Bi2TiO5 [Pnma, no. 62] / DD-r2SCANH with spin-orbit coupling / calculated energy band gap: 3.92 eV
Ba24HfSn7O40 [I-4m2, no. 119] / DFT-HSE06 / calculated band gap in the presence of spin-orbit coupling: 3.02 eV / density ρ: 6.16 g/cc / decomposition energy (negative if stable): 110 meV atom⁻¹
CuCd4Se5 [I-4m2, no. 119] / r2SCAN+rVV10 / formation energy from the elements: -0.57 eV per atom
Ba3Er2O5Br2(001) [I4/mmm, no. 139] / HSE06, with the vacuum from r2SCAN (remark: 4f levels left out) / E_vac − EC (HSE06): 1.71 eV / HSE06 ionization potential of the most stable surface: 6.92 eV
Cu2BeSnSe4 [I-4] / DFT-r2SCAN / calculated lowest direct bandgap: 0.47 eV
potassium zirconate [Pnma, no. 62] / DFT-HSE06 / atomic volume: 18.0 Å³ per atom; vs observed: volume = 18.20 Å³/atom (diffraction)
YNiP [P63/mmc, no. 194] / DFT-r2SCAN / formation energy from the elements: -1.33 eV per atom
Hf3Pd3Al2 [P63/mcm, no. 193] / DFT-r2SCAN / formation energy from the elements: -0.74 eV per atom
lithium scandate [I41/amd, no. 141] / DFT-HSE06 / calculated lowest direct bandgap: 5.75 eV
PuAg2 [P6/mmm, no. 191] / DFT-r2SCAN / atomic volume: 21.3 Å³ per atom
Cu2CdSn3S8 [R-3m, no. 166] / r2SCAN+rVV10 / atomic volume: 21.4 Å³ per atom
Tl2SiS3 [P-1, no. 2] / r2SCAN+rVV10 / atomic volume: 25.9 Å³ per atom
FeAl3 [P42/mnm], (101) surface, no spin / r2SCAN+rVV10 (remark: may be polar) / γ_surf: 2.21 J m-2
La5N4 [I4/m] / DFT-r2SCAN / formation energy from the elements: -1.36 eV per atom
ordered Ca6Ge0.875Si0.125O8 [Fm-3m, no. 225] / DFT-HSE06 / calculated energy band gap: 4.26 eV
Mg4In2N [I41/amd, no. 141] / DFT-r2SCAN / formation energy from the elements: -0.41 eV per atom